Simulation summary

- tetragonal KMn2AuP2 (space group I4mm, #107): hybrid DFT (HSE06) calculated smallest direct gap 1.24 eV
- tetragonal Hf3GeO8 (space group I-42m, #121): DFT (r2SCAN) calculated smallest direct gap 5.39 eV
- rhombohedral Ca6SiN2Se (space group R32, #155): hybrid DFT (HSE06) calculated smallest direct gap 1.05 eV, density 2.88 g cm⁻³, formation energy ΔEcp relative to the most competing phases -6 meV/atom
- tetragonal Cs3KHBr5 (space group P4mm, #99): hybrid DFT (HSE06) calculated smallest direct gap 5.54 eV
- rhombohedral ordered Ga0.5Al0.5Te (space group R3m, #160): hybrid DFT (HSE06) calculated smallest direct gap 1.94 eV
- Y2CdS4 thiospinel: hybrid DFT (HSE06) calculated smallest direct gap 2.10 eV
- orthorhombic Na2Zn2AsP (space group Pmmn, #59): DFT (r2SCAN) calculated smallest direct gap 1.27 eV
- orthorhombic Rb2RhH7 (space group Fmm2, #42): hybrid DFT (HSE06) calculated smallest direct gap 4.81 eV
- orthorhombic K3AsO4 (space group Pnma, #62): hybrid DFT (HSE06) calculated smallest direct gap 5.40 eV
- rhombohedral CsPbF3 (caesium lead fluoride) (space group R3m, #160): hybrid DFT (HSE06) calculated smallest direct gap 6.38 eV
- monoclinic NaGeBr3 (space group Cc, #9): hybrid DFT (HSE06) calculated smallest direct gap 2.83 eV
- trigonal Cs2LiGaF6 (space group P-3m1, #164): hybrid DFT (HSE06) calculated smallest direct gap 8.81 eV
- cubic Sr3PbSe3S (space group Pm-3m, #221): hybrid DFT (HSE06) calculated smallest direct gap 1.75 eV, calculated band gap with SOC 0.59 eV, density 5.20 g cm⁻³, formation energy ΔEcp relative to the most competing phases 5 meV/atom
- orthorhombic Na4Si5O12 (space group Ima2, #46): r²SCAN+rVV10 calculated smallest direct gap 4.84 eV
- rhombohedral KGeH3 (germylpotassium) (space group R3m, #160): hybrid DFT (HSE06) calculated smallest direct gap 3.78 eV
- monoclinic KNaAs2H4 (space group C2, #5): r²SCAN+rVV10 calculated smallest direct gap 2.58 eV
- monoclinic RbGeI3 (rubidium germanium triiodide) (space group Cc, #9): hybrid DFT (HSE06) calculated smallest direct gap 2.72 eV
- orthorhombic BiSeBr (bismuth selenide bromide) (space group Pnma, #62): r²SCAN+D4 calculated smallest direct gap 1.99 eV [measured: BiSeBr (Pnma): smallest direct gap = 1.54 eV (film, room-temperature photoluminescence peak)]
- cubic BaLaSbSe (space group F-43m, #216): hybrid DFT (HSE06) calculated smallest direct gap 0.76 eV
- LiGaCl4 (space group I-4): hybrid DFT (HSE06) calculated smallest direct gap 6.18 eV
- monoclinic In2Te3 (indium sesquitelluride) (space group Cc, #9): hybrid DFT (HSE06) calculated smallest direct gap 1.31 eV [measured: In2Te3 (F-43m): smallest direct gap = 1.14 eV (298 K)]
- rhombohedral Tl3BiF6 (space group R3, #146): hybrid DFT (HSE06) calculated smallest direct gap 4.79 eV
- Ba2Cu2HfSe5 (space group C2/m): hybrid DFT (HSE06) calculated smallest direct gap 1.01 eV
- orthorhombic CsBi2ClF6 (space group Amm2, #38): hybrid DFT (HSE06) calculated smallest direct gap 5.87 eV